[HSE06+D3] cubic F6 S1 (Im-3m), external pressure of 6 GPa: volume = 11.1 Å³/atom [measured: F6 S1 (C2/m) at ambient pressure: volume = 12.64 Å³/atom (diffraction)]
[HSE06] monoclinic Ag2 Pb1 S3 (Cc) (remark: doubtful: the gap is so narrow that the bands may be crossed or inverted): computed smallest direct gap = 0.203 eV
[rev-vdW-DF2] TiNbPb2As2 (P4mm): density of states within about 0.2 eV of the Fermi level = 0.466 states/eV per atom
[PBEsol] tetragonal Cu3 Ta1 Zr2 (P4/mmm) (remark: without LO-TO splitting): highest zone-center phonon = 182 cm-1
[MACE-MPA-0 (machine-learned potential)] orthorhombic Co1 Pt1 W2 (Pmmm): lowest optical phonon at the zone centre (negative if imaginary) = 82.87 cm⁻¹
[TM] tetragonal Cr1 Pd3 (I4/mmm), external pressure of 10 GPa: magnetic moment = 0.66 μB/atom
[SevenNet-0 (machine-learned potential)] trigonal Be7 Hg1 S5 Se3 (P3m1) (remark: without LO-TO splitting): highest zone-center phonon = 612 cm-1
[mBJ] Be4MgTe5 (I-4m2): computed smallest direct gap = 2.746 eV
[r2SCAN] Mo3GeSi5 (I4mm), +1% biaxial strain in the (110) plane: lattice constant a = 3.234 Å, lattice constant c = 23.90 Å, density = 6.655 g/cm³, mean distance to the nearest neighbour = 2.603 Å, shortest distance from Mo to its first shell of neighbours = 2.606 Å, longest distance from Mo to its first shell of neighbours = 2.803 Å
[HSE06] Ga3Al5PAs7 (Pm), on the lattice of In3Al5PAs7: computed smallest direct gap = 1.532 eV, median energy of the optical transitions = 4.801 eV
[CHGNet 0.3.0 (machine-learned potential)] Mn2AlB2 MAB phase (Cmmm), -2% uniaxial strain along [001]: volume = 9.2 Å³/atom [measured: unstrained Mn2AlB2 (Cmmm): volume = 9.35 Å³/atom (diffraction)]
[r2SCAN+D3(BJ)] tetragonal C1 F1 N1 (I4mm), external pressure of 2 GPa: volume = 13.6 Å³/atom
[LDA] rhombohedral Hf2 S6 V1 (R-3), external pressure of 3 GPa (remark: doubtful): density of states within about 0.2 eV of the Fermi level = 0.501 states/eV per atom
[HSE06] tetragonal Ag2 Ni5 Sn1 (I4/mmm): computed band gap = 0.00 eV
[PBEsol] Ba2LaSbO6 (R-3), -0.5% biaxial strain in the (0001) plane: mean electronic relative permittivity = 4.371, long-wavelength refractive index (mean over directions) = 2.091, birefringence (extraordinary less ordinary index) = -0.026
[LDA] hexagonal Hf1 Te2 (P63mc): density of states within about 0.2 eV of the Fermi level = 0.283 states/eV per atom